DFT results

- titanium dioxide-B, (001) biaxial strain, ε = +3%: GFN1-xTB (tight binding) average volume per atom 11.0 Å3/atom [lab value: unstrained TiO2 (P42/mnm): volume = 10.41 Å³/atom (diffraction)]
- ordered Hf₀.₂₅Zr₀.₂₅Ti₀.₅O₂ (No. 21): DFT-PBEsol unit-cell parameter a 5.495 Å, unit-cell edge length b 10.09 Å, lattice parameter c 5.495 Å, density 5.382 g/cm^3, mean nearest-neighbor separation 1.978 Å, minimum first-shell distance around Zr 2.025 Å
- Fe₂CoNi (No. 63): DFT (LDA) net magnetic moment μ 1.87 μB per atom
- delta′-dititanium nitride, at p = 2.5 GPa: DFT-PBEsol average volume per atom 12.2 Å3/atom [lab value: Ti2N (I41/amd) at ambient pressure: volume = 12.58 Å³/atom (diffraction)]